DFT results

ordered In₀.₅Sc₀.₅N (space group No. 156), at the lattice parameters of InAlN₂ by PET-OMat-S (machine-learned potential) -> incompressibility 229 GPa
ordered Cd₀.₂Hg₀.₄Zn₀.₄Te (space group No. 44) by Stillinger-Weber (force field) -> incompressibility 47 GPa
InGa₅N₅Sb (space group No. 156) by MACE-MPA-0 (machine-learned potential) -> incompressibility 67 GPa
LaS (space group Fm-3m), on the lattice of LaSe by PBE -> incompressibility 47 GPa; vs measured: unstrained LaS (Fm-3m): bulk modulus 89 GPa (powder, synchrotron X-ray diffraction in a diamond anvil cell)